DFT results

Compound  Symmetry  Case  Method  Result  measured
Ga4AlAs2Sb3  Imm2  -  TASK  calculated smallest direct gap 0.895 eV  -
SrCaPd2O6  Amm2  -0.8% uniaxial strain along [010]  HSE  calculated smallest direct gap 2.218 eV  -
ordered PbS0.75Se0.25  Amm2  -  LMBJ  calculated smallest direct gap 1.653 eV  -
Cs2Pt4SeS5  Cm  -  SCAN  calculated smallest direct gap 1.579 eV  -
calcium tin sulfide CaSn2S3  I4/mmm  -  HSE  calculated smallest direct gap 0.607 eV; hole mass (harmonic mean over directions) 0.105 m_e  -
MgLi2SiS4  I-42m  -  DD-r²SCANH  calculated smallest direct gap 5.347 eV  -
zirconium tin platinum sulfide ZrSn2PtS8  P3m1  ε_[1-100] = +2%, uniaxial  HSE  calculated smallest direct gap 1.998 eV  -
ordered Mg0.25Hg0.75Se  Pc  ε_[001] = -1%, uniaxial  HSE  calculated smallest direct gap 0.608 eV  -
Pb2HgS2Te  Cm  -  TASK  calculated smallest direct gap 1.626 eV  -
antimony trisulfide (Sb2S3)  R-3c  pressure: 1 GPa  HSE  calculated smallest direct gap 1.679 eV; median energy of the optical transitions 4.567 eV  Sb2S3 (Pnma) at ambient pressure: smallest direct gap 1.72 eV (single crystal, direct, optical absorption)
Ag4Cd2SnGeS8  Pm  pressure: 1.5 GPa  r²SCAN0  calculated smallest direct gap 2.553 eV  -
C2H5Cl  P2_1/c  -  HSE06+D3(BJ)  calculated smallest direct gap 7.369 eV  -
pyrite titanium dioxide  -  -  GW (G0W0@PBEsol)  calculated smallest direct gap 3.104 eV; median energy of the optical transitions 5.834 eV  TiO2 (anatase, I41/amd): smallest direct gap 3.5 eV
cadmium titanium oxide Cd6TiO8  Fm-3m  -  r²SCAN  calculated smallest direct gap 0.765 eV  -
ε-molybdenum trioxide  -  (001) biaxial strain, ε = -0.5%  M06  calculated smallest direct gap 4.994 eV; median energy of the optical transitions 8.219 eV  MoO3 (orthorhombic alpha-MoO3, Pnma): smallest direct gap 3.2 eV (nanostructure, diffuse reflectance spectroscopy)
Si  C2/m  -  HSE  calculated smallest direct gap 1.105 eV; hole mass (harmonic mean over directions) 0.255 m_e  Si (crystalline silicon, Fd-3m): smallest direct gap 3.35 eV (E0' transition); Si (phase not stated): hole mass 0.16 m_e (smallest effective mass)
θ-Al2O3  C2/m  -  HSE  calculated smallest direct gap 6.893 eV; hole mass (harmonic mean over directions) 4.191 m_e  Al2O3 (α, R-3c): band gap 8.8 eV (300 K)
silver copper bromide Ag4CuBr5  R3m  -  HSE12  calculated smallest direct gap 2.555 eV  -
rubidium sodium silver phosphide RbNa2Ag3P2  R-3m  -  DD-r²SCANH  calculated smallest direct gap 1.266 eV  -
tetragonal perovskite barium titanate  -  -  DD-RSH-CAM  calculated smallest direct gap 4.869 eV  smallest direct gap 3.05 eV (298 K, optical absorption)
B5PAs3Sb  R3m  (10-10) biaxial strain, ε = +2%  GFN1-xTB (tight binding)  calculated smallest direct gap 1.565 eV  -
ZnSnAsP  I212121  +1.2% uniaxial strain along [100]  OFR2  calculated smallest direct gap 0.440 eV  -
Zn6S2Te3Se  P1  -  r²SCANh  calculated smallest direct gap 2.217 eV  -
Ba2HgAs2  Cmc21  -2.4% biaxial strain in the (001) plane, other dimensions held  HSE  calculated smallest direct gap 0.701 eV  -